DFT results

Sn2SiSe2S2 [Cm, monoclinic] by PET-OMAD-S (machine-learned potential) -> K_0 25 GPa
Sn2Au [C2/c, monoclinic], (001) surface plane, 6.4 Å film by HISS (remark: doubtful: it includes the strain energy of another functional's geometry) -> E_surf 0.6 J/m^2
Zn7Ir3 [C2/m, monoclinic], (110) surface plane, 14.7 Å film by r2SCAN+SOC -> N(E) within ~0.2 eV of E_F 0.314 states/eV per atom
Li4SSe [P4/mmm], N substituting for S, 1 in 4 by RS-DDH -> calculated HOMO-LUMO energy gap ΔE_HL 2.186 eV, net spin magnetisation per cell 1 μB, maximum local spin moment 0.556 μB
WNb2HfSi2 [Fmm2, orthorhombic] by r2SCAN -> Θ_D (elastic) 427.6 K
SnS [Cmc21], sheet, 1 layer by HSE06+BSE -> electron–hole binding energy of the lowest direct excitonic state 0.634 eV, E_X (lowest bright state) 1.707 eV
TlO3Cl [R3m, rhombohedral], (11-20) surface plane, 6.0 Å film by r2SCAN -> average nearest-neighbor distance ⟨d_NN⟩ 1.746 Å, film thickness measured between the outermost atomic centers 4.949 Å, closest atom–atom distance 1.477 Å
MnGeSe4 [P2/m, monoclinic] by r2SCAN+rVV10 -> mean layer spacing 5.999 Å
MnVRb2F6 [Fm-3m, cubic], neutral F vacancy defect, 30-atom cell by r2SCAN -> average displacement of first-nearest-neighbor atoms away from the defect site -0.077 Å, max. displacement of host atoms 0.102 Å
Pd6YSb [P4/mmm, tetragonal], Pb-for-Sb substitution, 1 in 4 by optPBE-vdW -> substitutional energy 0.1 eV
InPd2Y2 [P4/mbm, tetragonal], (100) surface plane, 15.3 Å film by r2SCAN+SOC -> E_surf 1.4 J/m^2
SnAgDy [P63mc, hexagonal] by r2SCAN -> V/N 24 Å3/atom
Na9Li6Mg [Pm-3m], far pair by PBEsol (remark: doubtful: the cells may differ in a second way, such as a distortion that only some of them made, so their differences needn't come from the stated change) -> defect–defect interaction energy (negative if attractive) -0.040 eV
GaIn2As2Sb [P-3m1, trigonal], Al-for-Ga substitution, 1 in 4 by HSE06 -> N(E) within ~0.4 eV of E_F 0.372 states/eV per atom
Mo3Ti4HfSi8 [Pmm2, orthorhombic], In-for-Si substitution (site 2 of 4), 1 in 16 by PBEsol -> N(E) within ~0.4 eV of E_F 0.598 states/eV per atom
Ag2K [P63/mmc, hexagonal], (10-10) surface plane, 9.9 Å film by r2SCAN+D3(BJ)-ATM -> workfunction 2.2 eV
ZnAuLa2Si2 [P-6m2, hexagonal], Y-for-La substitution, 1 in 8 by PBEsol -> N(E) within ~0.4 eV of E_F 0.665 states/eV per atom
ordered MoSe1.75S0.25 [R3m, rhombohedral], two-dimensional (2D) nanosheet, 1 layer by r2SCAN+D3(BJ) (remark: doubtful) -> ionisation energy 5.5 eV
In2ZnS4, two-dimensional (2D) nanosheet by PBEsol -> unit-cell parameter a 3.861 Å, vertical distance between the top and bottom atoms 9.429 Å
MoTaN [P4/nmm, tetragonal], Ni-for-Mo substitution, 1 in 8 by r2SCAN -> unit-cell parameter a 3.056 Å, c-axis length 7.831 Å, volume change per atom -1.155 %
AlCaSiN3 [P21, monoclinic], (100) surface plane, 4.9 Å film by LDA (remark: doubtful: it includes the strain energy of another functional's geometry) -> E_surf 1.7 J/m^2
Sr4RhAg, (010) film, about 14 Å thick (on the ordered crystal's own axes) by PBEsol -> unit-cell parameter a 6.815 Å, b-axis length 8.383 Å, average nearest-neighbor distance ⟨d_NN⟩ 3.098 Å, vertical distance between the top and bottom atoms 12.03 Å
AlRh5Ti4 [P4/mmm, tetragonal] by r2SCAN+SOC (remark: doubtful: it includes the strain energy of another functional's geometry) -> ΔE_f -0.9 eV per atom
Sr6S5Se [C2/m, monoclinic], Lu-for-Sr substitution (site 1 of 2), 1 in 24 by HSE06 (remark: doubtful: the step to a band edge, which was taken from another method's bands, may not hold here) -> calculated largest E_g near the Fermi energy 3.283 eV
ordered Cs0.4Li0.6Br [C2/m, monoclinic], Te-for-Br substitution (4-fold site), 1 in 15 by LDA -> net spin magnetisation per cell 1 μB, maximum local spin moment 0.371 μB
hexagonal RuScSi by HSE06 -> calculated electronic band gap 0.0 eV; vs observed: RuScSi (Pnma): band gap = 0 eV (a metal, no gap)
Ru2ZrSc [Fm-3m, cubic] by SevenNet-0 (machine-learned potential) -> ΔE_f -0.7 eV per atom
RbHg2InTe4 [I222], (010) surface, 4.4 Å film by r2SCAN -> E_surf 0.1 J/m^2
Y2S2Te [Immm, orthorhombic] by MS0 -> V/N 31 Å3/atom
Ag2CdSiS2Se2 [Fmm2], (110) surface, 14.1 Å film by PBEsol+D3 -> electron affinity χ 5.1 eV
La2UO6 [P-3m1, trigonal], (11-20) surface plane, 5.9 Å film by MGGAC -> electron affinity χ 3.9 eV
Al4Cu3Ir4Mo [C2, monoclinic], (100) surface plane, 12.2 Å film by HSE06 -> workfunction 4.6 eV